Within DFT-PBE, Ca1 Cl2 (#225) (lattice fixed to that of SrCl₂) (remark: without LO-TO splitting) is found to have a highest zone-center phonon of 149 cm⁻¹.
A freestanding sheet of Se2 Sn1 was studied in SCAN (remark: doubtful: the differences between the cells may be largely numerical noise or rounding; without LO-TO splitting), where its highest zone-center phonon equals 246 cm⁻¹.
Within DFT-PBE, beta-tin Ge (remark: without LO-TO splitting) is found to have a highest zone-center phonon of 159 cm⁻¹. Measurements on Ge (diamond cubic, Fd-3m) find a highest zone-centre phonon of 300.5 cm⁻¹ (300 K, micro-Raman spectroscopy).
Within DFT (LDA), a freestanding sheet of Sb2 Se1 Te2 (remark: without LO-TO splitting) is found to have a highest zone-center phonon of 192 cm⁻¹.
As1 Be1 Li1 (#194) was studied in DFT-PBE (remark: without LO-TO splitting), where its highest zone-center phonon equals 606 cm⁻¹.
Within DFT-PBEsol, beta-Si₃N₄ (biaxial ε∥ = -0.8%, (0001) plane) (remark: without LO-TO splitting) is found to have a highest zone-center phonon of 1054 cm⁻¹. As measured, unstrained Si3N4 (beta, P63/m) has a highest zone-centre phonon of 1045 cm⁻¹ (ceramic, 300 K, micro-Raman).
Within DFT-PBE, Ru1 Si1 (#187) (remark: without LO-TO splitting) is found to have a highest zone-center phonon of 382 cm⁻¹.
WRuGeSi3 (P4mm) was studied in SevenNet-l3i5 (machine-learned potential) (remark: without LO-TO splitting), where its highest zone-center phonon equals 540 cm⁻¹.